Computed values

Ti at the Sb position (site 1 of 3) in monoclinic BiSb3Se3Te3 [Cm] (1/9 substitution) was studied in PBE+D3(BJ) (remark: doubtful: the moment doesn't fit the electron count, so bands are partly filled on this k-mesh), where its calculated widest gap near the Fermi level equals 0.296 eV and its calculated gap between filled and empty levels equals 0.000 eV.
Within PBE, monoclinic SnSi5Ge6 [Pm] is found to have a calculated widest gap near the Fermi level of 0.249 eV and a calculated gap between filled and empty levels of 0.249 eV.
Within LDA, rhombohedral ordered Ge1.5Si1.5N4 [R-3m] is found to have a calculated widest gap near the Fermi level of 2.477 eV and a calculated gap between filled and empty levels of 2.477 eV.
Within rev-vdW-DF2, trigonal ordered W0.5Mo0.5S0.5Te1.5 [P3m1] is found to have a calculated widest gap near the Fermi level of 0.436 eV and a calculated gap between filled and empty levels of 0.436 eV.
A neutral S-on-Se antisite (next to 2 Pd and 1 Se) in triclinic PtPdSe2S2 [P-1] (24-atom host supercell) was studied in rev-vdW-DF2 (remark: doubtful: the k-points may have missed a band edge, or a crossing of bands), where its calculated widest gap near the Fermi level equals 0.246 eV and its calculated gap between filled and empty levels equals 0.246 eV.
Within HSE06, trigonal Al2GaP2As [P3m1] is found to have a calculated widest gap near the Fermi level of 1.910 eV and a calculated gap between filled and empty levels of 1.910 eV.
Within r2SCAN, a neutral missing H atom in monoclinic KH2N [P2_1/m] (32-atom host supercell) is found to have a calculated widest gap near the Fermi level of 1.432 eV and a calculated gap between filled and empty levels of 1.432 eV.
Within PBE, a two-dimensional structure of ordered BiSbSe0.5S1.5Te is found to have a calculated widest gap near the Fermi level of 0.980 eV and a calculated gap between filled and empty levels of 0.980 eV.
Within AM05, Sb at the Si position (site 2 of 2) in 4H-carborundum (1/16 substitution) is found to have a calculated widest gap near the Fermi level of 1.895 eV and a calculated gap between filled and empty levels of 0.000 eV. Experimentally, undoped SiC (4H polytype, P63mc) has a band gap of 3.26 eV.
Suzuki-type Na6CdCl8 was studied in PBE, where its calculated widest gap near the Fermi level equals 4.109 eV and its calculated gap between filled and empty levels equals 4.109 eV.
Within mBJ, the neutral Zn self-interstitial in tetragonal Zn4HfSiO8 [I-4] (28-atom host supercell) is found to have a calculated widest gap near the Fermi level of 2.567 eV and a calculated gap between filled and empty levels of 1.940 eV.
Zr3Sn3N8 [R-3m] was studied in PBE0, where its calculated widest gap near the Fermi level equals 3.569 eV and its calculated gap between filled and empty levels equals 3.569 eV.
Within HSE06@PBE, cubic ordered Mg0.75Zn0.25O [Pm-3m] is found to have a calculated widest gap near the Fermi level of 4.220 eV and a calculated gap between filled and empty levels of 4.220 eV.
Within LDA, La at the Ca position (next to 1 Ge and 3 Si) in orthorhombic ordered SrCaSi0.5Ge0.5 [Pmn2_1] (1/8 substitution) is found to have a calculated widest gap near the Fermi level of 0.281 eV and a calculated gap between filled and empty levels of 0.000 eV.
Nb substituting for Ti in cubic SrTiO3 [Pm-3m] (1 in 8) was studied in PBE, where its calculated widest gap near the Fermi level equals 1.930 eV and its calculated gap between filled and empty levels equals 0.000 eV. Experimentally, undoped SrTiO3 (cubic perovskite, Pm-3m) has a band gap of 3.2 eV.
Within PBE+D3(BJ), Br substituting for S in In4TeSe2S [P3m1] (1 in 4) is found to have a calculated widest gap near the Fermi level of 0.209 eV and a calculated gap between filled and empty levels of 0.000 eV.
Within PBE, Sn substituting for P in LiPF6 [R-3] (under +3% of biaxial strain in the (0001) plane (on the ordered crystal's own axes), 1 in 4) is found to have a calculated widest gap near the Fermi level of 6.150 eV and a calculated gap between filled and empty levels of 0.000 eV.
Within PBE0, Pb substituting for In in InGaAl2O6 [Cm] (1 in 4) is found to have a calculated widest gap near the Fermi level of 2.046 eV, a calculated gap between filled and empty levels of 1.535 eV, a net spin moment of the cell of 1 μB and a largest spin moment on one atom of 0.154 μB.
Within HSE06@PBE, LaB2O4Cl [P-1] is found to have a calculated widest gap near the Fermi level of 7.413 eV and a calculated gap between filled and empty levels of 7.413 eV.
orthorhombic HfWO5 [Pmm2] was studied in B3LYP, where its calculated widest gap near the Fermi level equals 1.339 eV and its calculated gap between filled and empty levels equals 1.339 eV.
Within LDA, Sb at the Si position (site 1 of 2) in rhombohedral ordered Mg0.5Zn0.5SiO3 [R3] (1/8 substitution) is found to have a calculated widest gap near the Fermi level of 2.692 eV and a calculated gap between filled and empty levels of 0.000 eV.
Within HSE06@PBE, neutral interstitial Li in tetragonal ordered K0.5Na0.5BrF4 [I422] (24-atom host supercell) (remark: doubtful) is found to have a calculated widest gap near the Fermi level of 2.448 eV.
Within HSE06@PBE, ZrGe3Si2N8 [Imm2] is found to have a calculated widest gap near the Fermi level of 3.121 eV and a calculated gap between filled and empty levels of 3.121 eV.
Within PBEsol, CaSnSiO5 [C2/c] is found to have a calculated widest gap near the Fermi level of 3.425 eV and a calculated gap between filled and empty levels of 3.425 eV.
A neutral missing O atom (next to 2 Si and 1 Sn) in tetragonal ordered Sn0.5Si0.5O2 [P-42_1m] (24-atom host supercell) was studied in PBE+D3(BJ), where its calculated widest gap near the Fermi level equals 1.566 eV and its calculated gap between filled and empty levels equals 1.566 eV.
monoclinic ordered Zr0.5Ti0.5O2 [Pc] was studied in PBE, where its calculated widest gap near the Fermi level equals 2.927 eV and its calculated gap between filled and empty levels equals 2.927 eV. Experimentally, Zr0.5Ti0.5O2 (alloy, Pbcn) has a band gap of 3.65 eV (diffuse reflectance at room temperature).
monoclinic ordered Sn0.25Si0.75O2 [P2/m] was studied in PBE, where its calculated widest gap near the Fermi level equals 2.717 eV and its calculated gap between filled and empty levels equals 2.717 eV.
A neutral missing In atom in hexagonal ordered InGa0.5Al0.5O3 [P-6m2] (30-atom host supercell) was studied in HSE03, where its calculated widest gap near the Fermi level equals 2.520 eV, its calculated gap between filled and empty levels equals 0.061 eV, its net spin moment of the cell equals 3 μB and its largest spin moment on one atom equals 0.355 μB.
Cl at the S position (next to 3 W) in hexagonal ordered Mo0.5W0.5S2 [P-6m2] (1/16 substitution) was studied in HSE03, where its calculated widest gap near the Fermi level equals 0.746 eV, its calculated gap between filled and empty levels equals 0.000 eV, its net spin moment of the cell equals 0.993 μB and its largest spin moment on one atom equals 0.190 μB. In experiments on undoped Mo0.5W0.5S2 (alloy, P63/mmc), the band gap is 1.4 eV (photoluminescence at ambient conditions).
rhombohedral sodium yttrium tetrafluoride (NaYF4) [R-3m] was studied in PBEsol, where its calculated widest gap near the Fermi level equals 6.671 eV and its calculated gap between filled and empty levels equals 6.671 eV.
In at the Si position (site 1 of 3) in trigonal ordered Sn0.25Si0.75C [P3m1] ((0001) biaxial strain ε∥ = -1.5% (ordered-cell indexing), 8.33% In) was studied in mBJ, where its calculated widest gap near the Fermi level equals 1.641 eV and its calculated gap between filled and empty levels equals 0.000 eV.
Within PBE, neutral interstitial H in cubic Hf3GeO8 [P-43m] (24-atom host supercell) is found to have a calculated widest gap near the Fermi level of 4.128 eV and a calculated gap between filled and empty levels of 0.000 eV.